| crystal | symmetry | system | method | remark | result | lab value |
|---|---|---|---|---|---|---|
| HeHg3 | No. 194 | - | HSE06+D3 | - | computed E_gap 0.00 eV | - |
| MgCuBe | Imma | - | r2SCAN meta-GGA | - | density 4.22 g/cm³; energy above the convex hull of competing phases 22 meV/atom; cohesion energy 3.24 eV atom⁻¹; N(EF) 0.26 per eV per atom | - |
| BiPd | No. 194 | - | r2SCAN meta-GGA | - | enthalpy of formation -0.30 eV atom⁻¹ | - |
| MnO4Pd2 | No. 141 | - | r2SCAN+U | - | maximum local magnetic moment 3.92 μ_B; saturation magnetization 0.41 T | - |
| Sn | C2221 | - | r2SCAN meta-GGA | - | computed E_gap 0.56 eV | Sn (α (gray tin)): band gap = 0.0 eV |
| GdO4Sb | No. 88 | - | Slack's formula on r2SCAN's elastic constants | - | κL (Slack, 300 K) 1.3 W m-1 K-1 | - |
| Br7C5O5Os3 | No. 1 | - | r2SCAN+rVV10 | the magnetic order is undecided | maximum local magnetic moment 0.38 μ_B; saturation magnetization 0.00 T; lowest energy among non-FM spin configurations, referenced to FM 0.0 meV per magnetic atom | - |
| BaNi3O6 | No. 162 | - | r2SCAN+U | - | computed E_gap 1.13 eV | - |
| chalcopyrite copper thiogallate | - | - | r2SCANh | - | computed E_gap 2.03 eV | band gap = 2.43 eV (chalcopyrite) |
| RbTlSe | P-43m | - | r2SCAN+rVV10 | - | enthalpy of formation -0.82 eV atom⁻¹ | - |
| BCu2LuS4 | No. 121 | - | HSEsol | - | enthalpy of formation -0.96 eV atom⁻¹ | - |
| FeMnTa2 | No. 123 | - | r2SCAN meta-GGA | - | mean atomic volume 14.2 A^3/atom | - |
| sodium cobalt(II) phosphate (NaCoPO4) | No. 62 | - | r2SCAN+U | - | enthalpy of formation -2.23 eV atom⁻¹ | - |
| Cd4F6O | No. 215 | - | r2SCAN meta-GGA | - | density 5.92 g/cm³; energy above the convex hull of competing phases 153 meV/atom; cohesion energy 3.25 eV atom⁻¹ | - |
| CsPH2 | Amm2 | - | G0W0 with the Bethe-Salpeter equation (from r2SCAN) | estimated for the indirect exciton, with the direct one at 3.50 eV | computed G0W0+BSE optical gap 3.19 eV | - |
| Be4N5Re | No. 4 | - | HSE06 hybrid DFT | - | computed E_gap 2.72 eV | - |
| BiHfNSr | No. 129 | - | HSE06 hybrid DFT | - | density 7.78 g/cm³; energy above the convex hull of competing phases 371 meV/atom | - |
| BaBiLi | No. 189 | - | r2SCAN+rVV10 | - | mean atomic volume 33.5 A^3/atom | - |
| cubic Laves phase Rh2Sm | - | - | DFT (PBE) | - | mean atomic volume 18.4 A^3/atom | volume = 17.61 Å³/atom (diffraction) |
| CsO5TcV | No. 11 | - | r2SCAN+U | - | mean atomic volume 15.1 A^3/atom | - |
| Rb2AsTe2 | P-1 | - | r2SCAN+rVV10 | - | density 3.90 g/cm³; energy above the convex hull of competing phases 45 meV/atom; cohesion energy 2.74 eV atom⁻¹ | - |
| C5H8N2BrCl | No. 63 | - | r2SCAN+D4 | - | mean atomic volume 11.5 A^3/atom | - |
| CCo6CrSc | No. 216 | - | DFT (PBE) | - | maximum local magnetic moment 2.28 μ_B; saturation magnetization 0.11 T; magnitude of the spin polarization at the Fermi level 92 % | - |
| CePtSi3 | I4mm | - | r2SCAN meta-GGA | - | density 7.77 g/cm³; energy above the convex hull of competing phases 9 meV/atom; cohesion energy 5.58 eV atom⁻¹; N(EF) 0.41 per eV per atom | - |
| TiMoGe | Pnma | - | r2SCAN meta-GGA | - | density 7.60 g/cm³; cohesion energy 5.24 eV atom⁻¹; N(EF) 0.45 per eV per atom | - |
| Fe3La4O12 | No. 148 | - | r2SCAN+U | the magnetic order is undecided | magnetic moment per atom 0.63 μB/atom | - |
| Se4Y3 | No. 220 | - | DFT (PBE) | - | mean atomic volume 23.5 A^3/atom | - |
| AgClS3Sc2 | No. 156 | - | r2SCAN+rVV10 | - | mean atomic volume 20.4 A^3/atom | - |
| Cl3Li4NbS2 | No. 187 | start: r²SCAN | GW (G₀W₀@r2SCAN) | - | computed E_gap 1.66 eV | - |
| λ-ditantalum pentoxide | No. 55 | - | r2SCAN meta-GGA | - | modulus of elasticity in shear 95 GPa; tensile modulus 246 GPa | Ta2O5 (phase not stated): shear modulus = 58 GPa (effective C44 of textured sputtered film, surface acoustic waves), Young's modulus = 133 GPa (film, dual ion beam sputtered) |
| Be3C2N4O | No. 156 | - | r2SCAN meta-GGA | - | enthalpy of formation -0.94 eV atom⁻¹ | - |
| Ni3PaS4 | No. 223 | - | r2SCAN meta-GGA | - | bulk modulus B 131 GPa | - |